DFT results

| crystal | space group | case | experimental value | theory | remark | calculated band gap Eg [eV] |
|---|---|---|---|---|---|---|
| TlScS2 | P63/mmc | - | band gap 1.51 eV (optical) | GW (G0W0 from PBEsol) | - | 1.38 |
| CsI | Pm-3m | in the unit cell of CsBr | unstrained CsI (Pm-3m): band gap 6.4 eV | GW (G0W0 from PBE) | - | 5.71 |
| Ga3Sc2AlPN5 | P3 | +3% biaxial strain in the (11-20) plane | - | mBJ | - | 3.09 |
| wurtzite InP | P63mc | -0.8% uniaxial strain along [1-100] | InP (P63mc): band gap 1.42 eV (nanostructure, 300 K, photoluminescence) | DFT (PBE) | - | 0.41 |
| Ti2VCN2 | C2/m | C2/m order | - | DFT (PBE) | - | 0.00 |
| 3R-CuInO2 | - | - | - | optB88-vdW | doubtful: the gap is so narrow that the bands may be crossed or inverted | 0.06 |
| AlN | F-43m | (111) plane strained biaxially by -2% | unstrained AlN (zinc blende, F-43m): band gap 5.34 eV (indirect) | PBE0 | - | 5.23 |
| Cu3NbO4 | P-43m | - | - | hybrid DFT (HSE06) | - | 1.87 |
| SnSi4Ge5 | I-4m2 | -3.6% biaxial strain in the (001) plane | - | hybrid DFT (HSE06) | - | 0.58 |
| MoTe4Br | - | nanosheet, uniaxially strained in-plane by +1%, normal to a shortest lattice vector | - | HSE06@PBE | - | 1.49 |
| SrGeO3 | R32 | - | SrGeO3 (cubic perovskite, Pm-3m): band gap 2.7 eV | HSE03 | - | 2.63 |
| GeF2 | P42/mnm | - | - | DFT (PBE) | - | 2.93 |
| TiSi | Cmmm | -2.4% uniaxial strain along [001], other dimensions held | unstrained TiSi (Pnma): band gap 0 eV (metallic, no gap) | DFT (LDA) | - | 0.00 |
| HfV3Si8 | Amm2 | uniaxially strained by +0.75% along [001] | - | DFT (PBE) | - | 0.00 |
| KLaTi2O6 | Pmm2 | - | - | DFT (LDA) | - | 2.07 |
| VZrSe4 | - | nanosheet | - | PW91 | - | 0.00 |
| BiP3Se2Te4 | Imm2 | - | - | SCAN | - | 0.00 |
| ordered InP0.2As0.8 | Cm | - | - | HSEsol | - | 0.44 |
| Au3PS4 | Pmn21 | in the unit cell of Ag3PS4 | - | hybrid DFT (HSE06) | - | 1.60 |
| MnCo7 | P4/mmm | (001) plane strained biaxially by +3% | - | DFT (LDA) | - | 0.00 |
| Zn3SeTe2 | I-4m2 | - | - | PBE0@PBE | - | 2.69 |
| CoMgTi4O8 | F-43m | - | - | WC | - | 0.00 |
| ordered MgSn0.5Ge0.5O3 | R3 | +2.25% shear deformation between [1-100] and [0001] | - | PBEsol+D3(BJ) | - | 3.29 |
| pyrochlore In2Ge2O7 | - | - | In2Ge2O7 (C2/m): band gap 4.43 eV | revPBE | - | 1.48 |
| ordered YGa0.5Al0.5P2 | Cm | - | - | DFT (PBE) | - | 0.87 |
| ordered Cd0.5Zn0.5O | P3m1 | (0001) biaxial strain, ε∥ = -1.5%, ε⊥ = 0 | - | hybrid DFT (HSE06) | - | 0.81 |
| PbSi5C6 | P3m1 | (10-10) plane strained biaxially by -1.6% | - | DFT (PBE) | doubtful: so small a gap may close between the k-points | 0.08 |
| ordered Sr0.5Ca0.5ZrO3 | Imm2 | at 5 GPa | - | PBE0@PBE | - | 6.47 |
| B2 CoAl | - | in the unit cell of CoGa | unstrained CoAl (Pm-3m): band gap 0 eV (metallic, no gap) | DFT (PBE) | - | 0.00 |
| Ag2CuAl | I-4m2 | - | - | AM05 | - | 0.00 |
| LaYAl2O6 | I-42m | at 3 GPa | - | HSE06@PBE | - | 5.47 |
| Fe2Co4PbSi | R-3m | (0001) plane strained biaxially by +0.5% | - | DFT (PBEsol) | - | 0.00 |